formula	space group	system	functional	volume [Å3/atom]	measured
Li$_{2}$NiMoO$_{4}$	P$\bar{1}$, no. 2	-	r²SCAN+U	9.4	-
L12 ZrAl3	Pm-3m	-	r2SCAN	17.1	ZrAl3 (I4/mmm): volume 17.26 Å³/atom (diffraction)
chalcopyrite LiInTe$_{2}$	-	-	r²SCAN+rVV10	32.7	-
YCd$_{2}$	Cmmm, no. 65	-	r2SCAN	24.4	YCd2 (P-3m1): volume 24.09 Å³/atom (diffraction)
Sr$_{3}$Fe$_{4}$CrO$_{12}$	C2, no. 5	-	r²SCAN+U	14.6	-
Cr(SO4)F	I-4	-	r²SCAN+U	10.4	-
RbCuS	Cmcm, no. 63	non-spin-polarized	r2SCAN	30.1	-
Sr$_{2}$ZnZrO$_{5}$	Ima2, no. 46	-	r2SCAN	14.7	-